First-principles data

DFT (PBEsol) run on Mg3La4Ge [P4/mmm], +1.5% biaxial strain in the (110) plane finished: mean atomic volume = 29.3 Å3/atom
MACE-MPA-0 (machine-learned potential) run on Cu4Zn2SiGeS4Te4 [No. 38] finished: mean atomic volume = 23.1 Å3/atom
GFN1-xTB (tight binding) run on Al3P2As [No. 156], at 4 gigapascals finished: mean atomic volume = 20.4 Å3/atom
PET-MAD-S 1.6 (machine-learned potential) run on rock salt ZnSe finished: mean atomic volume = 18.8 Å3/atom; vs lab value: ZnSe (F-43m): volume = 22.76 Å³/atom (diffraction)
DFT (PBEsol) run on Rb2Ag2HfO4 [C222] finished: mean atomic volume = 20.5 Å3/atom
DFT (PBEsol) run on rock salt SnS [No. 225] finished: mean atomic volume = 23.7 Å3/atom; vs lab value: volume = 24.39 Å³/atom (diffraction)
DFT (PBEsol) run on Heusler HfCo2Sn [No. 225] finished: mean atomic volume = 14.6 Å3/atom; vs lab value: volume = 15.03 Å³/atom (diffraction)
rev-vdW-DF2 run on InGaSTe [No. 160] finished: mean atomic volume = 28.8 Å3/atom
HSE06+D3(BJ) run on C10H8N2O2S [No. 2] finished: mean atomic volume = 10.4 Å3/atom; vs lab value: volume = 10.55 Å³/atom (100 K, diffraction)
DFT (PBEsol) run on Pb2CdSnS4 [No. 139] finished: mean atomic volume = 23.8 Å3/atom
PET-MAD-S 1.6 (machine-learned potential) run on In5AuSb6 [No. 21] finished: mean atomic volume = 33.8 Å3/atom
HSE12s run on Nb8Mn [No. 139] finished: mean atomic volume = 17.1 Å3/atom
r2SCAN meta-GGA run on LuTeSe2O [No. 129] finished: mean atomic volume = 21.8 Å3/atom
EAM (force field) run on Ta2Co [No. 140], -1.6% axial strain in the [001] direction finished: mean atomic volume = 15.6 Å3/atom; vs lab value: unstrained Ta2Co (I4/mcm): volume = 15.49 Å³/atom (diffraction)
EAM (force field) run on ZrPt7 [No. 139] finished: mean atomic volume = 16.1 Å3/atom
r2SCAN meta-GGA run on GeSi8C [No. 160] finished: mean atomic volume = 18.4 Å3/atom